When tetragonal indium(II) telluride is calculated with r²SCAN, the unit cell dimension a is 8.601 Å, the c lattice constant is 7.211 Å, the mass per unit volume is 6.037 g cm⁻³, the average nearest-neighbor distance ⟨dNN⟩ is 3.025 Å, the shortest bond length from In to its first coordination sphere is 2.832 Å and the maximum distance from In to its first-shell neighbors is 3.637 Å. In experiments on it, a = 8.44, c = 7.2 Å (tetragonal) and the density is 6.29 g/cm³ (298 K).
We ran r²SCAN on ZrNbW2N4 (space group Pmm2) ((001) biaxial strain, ε = -0.5%) and found that its unit cell dimension a is 2.938 Å, its b lattice parameter is 5.630 Å, its c lattice constant is 5.131 Å, its mass per unit volume is 11.89 g cm⁻³, its average nearest-neighbor distance ⟨dNN⟩ is 2.174 Å and its shortest bond length from N to its first coordination sphere is 2.139 Å.
When Ti3Ta2Nb3C4 (space group P3m1) ((0001) biaxial strain, ε = +1.2%) is calculated with r²SCAN, the unit cell dimension a is 3.131 Å, the c lattice constant is 19.64 Å, the mass per unit volume is 8.288 g cm⁻³, the average nearest-neighbor distance ⟨dNN⟩ is 2.177 Å, the shortest bond length from Ta to its first coordination sphere is 2.188 Å and the maximum distance from Ta to its first-shell neighbors is 2.190 Å.
We ran GGA-PBE on Nb2CN (space group Imm2) ((001) biaxial strain, ε = +1%) and found that its unit cell dimension a is 3.037 Å, its b lattice parameter is 5.792 Å, its c lattice constant is 5.179 Å, its mass per unit volume is 7.722 g cm⁻³, its average nearest-neighbor distance ⟨dNN⟩ is 2.239 Å and its shortest bond length from C to its first coordination sphere is 2.255 Å.
We ran GGA-PBE on Ru8RhNi7As8 (space group Fm-3m) and found that its unit cell dimension a is 11.34 Å.
When Sc2GaN3 (space group Immm) is calculated with GGA-PBEsol, the unit cell dimension a is 3.111 Å, the b lattice parameter is 4.467 Å, the c lattice constant is 9.221 Å, the mass per unit volume is 5.226 g cm⁻³, the average nearest-neighbor distance ⟨dNN⟩ is 2.169 Å and the shortest bond length from Ga to its first coordination sphere is 2.156 Å.
When NiCuAl6 (space group P-6m2) (at p = 12 GPa) is calculated with LDA, the unit cell dimension a is 4.099 Å, the c lattice constant is 7.260 Å, the mass per unit volume is 4.465 g cm⁻³, the average nearest-neighbor distance ⟨dNN⟩ is 2.360 Å, the shortest bond length from Ni to its first coordination sphere is 2.345 Å and the maximum distance from Ni to its first-shell neighbors is 2.680 Å.
When MgZn3S4 (space group Pm-3m) (at p = 2.5 GPa) is calculated with GGA-PBEsol, the unit cell dimension a is 5.019 Å, the mass per unit volume is 4.579 g cm⁻³, the average nearest-neighbor distance ⟨dNN⟩ is 2.510 Å, the shortest bond length from S to its first coordination sphere is 2.510 Å, the maximum distance from S to its first-shell neighbors is 2.510 Å and the volumetric strain is -2.509 %.
We ran PBE+U on Ca2MnB2O6 (space group P21/c) and found that its unit cell dimension a is 5.865 Å, its b lattice parameter is 8.497 Å, its c lattice constant is 6.087 Å and its β (conventional cell) is 117.9 deg.
When SnSi4C5 (space group P3m1) is calculated with GGA-PBE, the unit cell dimension a is 3.193 Å, the c lattice constant is 13.15 Å, the mass per unit volume is 4.163 g cm⁻³ and the average nearest-neighbor distance ⟨dNN⟩ is 1.912 Å.
When CuAu-I ordered InGaAs2 (space group P-4m2) ((001) biaxial strain, ε = -0.8%) is calculated with r²SCAN, the unit cell dimension a is 4.121 Å, the c lattice constant is 5.963 Å, the mass per unit volume is 5.482 g cm⁻³, the average nearest-neighbor distance ⟨dNN⟩ is 2.510 Å, the shortest bond length from In to its first coordination sphere is 2.615 Å and the maximum distance from In to its first-shell neighbors is 2.615 Å.
We ran GGA-PBE on In4AsSb3 (space group P-4m2) and found that its unit cell dimension a is 4.630 Å, its c lattice constant is 12.98 Å, its mass per unit volume is 5.368 g cm⁻³, its average nearest-neighbor distance ⟨dNN⟩ is 2.812 Å, its shortest bond length from In to its first coordination sphere is 2.738 Å and its maximum distance from In to its first-shell neighbors is 2.860 Å.
When aluminum monophosphide (space group R-3m) (at p = 12 GPa) is calculated with LDA, the unit cell dimension a is 3.671 Å, the c lattice constant is 18.92 Å, the mass per unit volume is 2.615 g cm⁻³, the average nearest-neighbor distance ⟨dNN⟩ is 2.215 Å and the average Al-site bond length (4 nearest neighbors) is 2.328 Å. When AlP (cubic, F-43m) at ambient pressure is measured, the density is 2.4 g/cm³ (300 K).
We ran PBE+U on NaNiRhF6 (space group P42nm) and found that its unit cell dimension a is 4.860 Å and its c lattice constant is 9.615 Å.
When AuNi4In3 (space group P-6m2) (at p = 5 GPa) is calculated with GGA-PBEsol, the unit cell dimension a is 2.878 Å, the c lattice constant is 17.37 Å, the mass per unit volume is 10.34 g cm⁻³, the average nearest-neighbor distance ⟨dNN⟩ is 2.533 Å and the average Ni-site bond length (3 nearest neighbors) is 2.369 Å.
When CsTlF3 (space group Fm-3m) is calculated with GGA-PBE, the unit cell dimension a is 9.735 Å, the mass per unit volume is 5.677 g cm⁻³, the average nearest-neighbor distance ⟨dNN⟩ is 2.499 Å, the shortest bond length from F to its first coordination sphere is 2.204 Å and the maximum distance from F to its first-shell neighbors is 2.204 Å. Experiment gives it a = 9.545 Å (synchrotron powder XRD).
When potassium aluminium molybdate (space group P-3m1) ((0001) biaxial strain, ε = +1.2%) is calculated with GGA-PBE, the unit cell dimension a is 5.676 Å, the c lattice constant is 7.256 Å, the mass per unit volume is 3.166 g cm⁻³, the average nearest-neighbor distance ⟨dNN⟩ is 1.882 Å, the shortest bond length from K to its first coordination sphere is 2.961 Å and the maximum distance from K to its first-shell neighbors is 3.828 Å. In the lab, unstrained KAlMo2O8 (P-3m1) shows a = 5.545, c = 7.07 Å (X-ray diffraction) and a density of 3.4 g/cm³ (X-ray density).
We ran GGA-PBE on Ni4GeSi3 (space group Pm) (+1.6% uniaxial strain parallel to [001]) and found that its unit cell dimension a is 5.222 Å, its b lattice parameter is 3.366 Å, its c lattice constant is 5.763 Å, its mass per unit volume is 6.420 g cm⁻³, its average nearest-neighbor distance ⟨dNN⟩ is 2.306 Å and its shortest bond length from Si to its first coordination sphere is 2.283 Å.
We ran r²SCAN on scandium monotelluride (space group P63/mmc) (+3% uniaxial strain parallel to [0001]) and found that its unit cell dimension a is 4.089 Å, its c lattice constant is 14.18 Å, its mass per unit volume is 5.582 g cm⁻³, its average nearest-neighbor distance ⟨dNN⟩ is 2.934 Å, its shortest bond length from Te to its first coordination sphere is 2.916 Å and its maximum distance from Te to its first-shell neighbors is 2.989 Å. In experiments on unstrained ScTe (P63/mmc), a = 4.097, c = 13.602 Å (293 K, diffraction). In experiments on unstrained ScTe (hexagonal, P63/mmc), the density is 5.65 g/cm³ (298 K).
We ran GGA-PBEsol on Ge3Si5 (space group Pmm2) ((001) biaxial strain, ε = +3%) and found that its unit cell dimension a is 4.028 Å, its b lattice parameter is 8.052 Å, its c lattice constant is 5.383 Å, its mass per unit volume is 3.408 g cm⁻³, its average nearest-neighbor distance ⟨dNN⟩ is 2.408 Å and its shortest bond length from Ge to its first coordination sphere is 2.428 Å.
We ran PBE+D3(BJ) on TiReS2Se2 (space group P-6m2) (at p = 6 GPa) and found that its unit cell dimension a is 3.247 Å, its c lattice constant is 11.42 Å, its mass per unit volume is 7.267 g cm⁻³, its average nearest-neighbor distance ⟨dNN⟩ is 2.441 Å and its average Ti-site bond length (6 nearest neighbors) is 2.497 Å.
When Ga2Al2SbAs3 (space group Fmm2) (at p = 3 GPa) is calculated with GGA-PBEsol, the unit cell dimension a is 8.083 Å, the b lattice parameter is 8.078 Å, the c lattice constant is 11.40 Å, the mass per unit volume is 4.819 g cm⁻³, the average nearest-neighbor distance ⟨dNN⟩ is 2.446 Å and the shortest bond length from Al to its first coordination sphere is 2.422 Å.
We ran PBE+U on Ba5Mg4Eu4 (space group I4/m) and found that its unit cell dimension a is 14.45 Å and its c lattice constant is 5.806 Å.
We ran GGA-PBEsol on RuIr (space group P-6m2) ((0001) biaxial strain, ε = -3%) and found that its unit cell dimension a is 2.627 Å, its c lattice constant is 4.380 Å, its mass per unit volume is 18.61 g cm⁻³, its average nearest-neighbor distance ⟨dNN⟩ is 2.627 Å, its shortest bond length from Ru to its first coordination sphere is 2.627 Å and its maximum distance from Ru to its first-shell neighbors is 2.664 Å.
We ran GGA-PBE on CaRuO2Se (space group P4/mmm) (at p = 15 GPa) and found that its unit cell dimension a is 3.825 Å, its c lattice constant is 4.949 Å, its mass per unit volume is 5.781 g cm⁻³ and its average nearest-neighbor distance ⟨dNN⟩ is 2.183 Å.
We ran GGA-PBE on rhombohedral barium metatitanate ((0001) biaxial strain, ε = +0.8%) and found that its unit cell dimension a is 5.785 Å, its c lattice constant is 7.072 Å, its mass per unit volume is 5.668 g cm⁻³, its average nearest-neighbor distance ⟨dNN⟩ is 2.053 Å, its shortest bond length from Ti to its first coordination sphere is 1.867 Å and its maximum distance from Ti to its first-shell neighbors is 1.867 Å. As measured, unstrained BaTiO3 (P4mm) has a density of 6.08 g/cm³. As measured, unstrained BaTiO3 (R3m) has a = 5.655, c = 6.953 Å (diffraction).
When SnReSe4 (space group P-3m1) (at p = 1.5 GPa) is calculated with rev-vdW-DF2, the unit cell dimension a is 3.678 Å, the c lattice constant is 11.48 Å, the mass per unit volume is 7.668 g cm⁻³, the average nearest-neighbor distance ⟨dNN⟩ is 2.624 Å, the shortest bond length from Sn to its first coordination sphere is 2.693 Å and the maximum distance from Sn to its first-shell neighbors is 2.693 Å.
When LiLaMo2O8 (space group I-4) is calculated with GGA-PBEsol, the unit cell dimension a is 5.273 Å, the c lattice constant is 11.31 Å, the mass per unit volume is 4.920 g cm⁻³, the average nearest-neighbor distance ⟨dNN⟩ is 1.889 Å, the shortest bond length from O to its first coordination sphere is 1.777 Å and the maximum distance from O to its first-shell neighbors is 1.782 Å.
When EuMoC4 (space group Pbam) is calculated with PBE+U, the unit cell dimension a is 7.864 Å, the b lattice parameter is 11.95 Å and the c lattice constant is 3.108 Å.
We ran r²SCAN on Ga3AlB2N6 (space group Cm) and found that its unit cell dimension a is 11.11 Å, its b lattice parameter is 2.985 Å, its c lattice constant is 6.999 Å, its mass per unit volume is 5.063 g cm⁻³, its average nearest-neighbor distance ⟨dNN⟩ is 1.700 Å and its β (conventional cell) is 105.1 deg.
We ran GGA-PBE on titanium monoboride (space group Pnma) and found that its unit cell dimension a is 6.113 Å, its b lattice parameter is 3.052 Å, its c lattice constant is 4.568 Å, its mass per unit volume is 4.573 g cm⁻³, its average nearest-neighbor distance ⟨dNN⟩ is 2.082 Å and its shortest bond length from Ti to its first coordination sphere is 2.354 Å. Experimentally, it has a = 6.12, b = 3.06, c = 4.56 Å (diffraction, on the paper's own axes) and a density of 4.5 g/cm³.
When BaPb2Sn3O9 (space group P4/mmm) (+4.5% uniaxial strain along [110]) is calculated with GGA-PBEsol, the unit cell dimension a is 4.161 Å, the c lattice constant is 12.15 Å, the mass per unit volume is 8.312 g cm⁻³, the average nearest-neighbor distance ⟨dNN⟩ is 2.212 Å, the shortest bond length from O to its first coordination sphere is 2.013 Å and the maximum distance from O to its first-shell neighbors is 2.081 Å.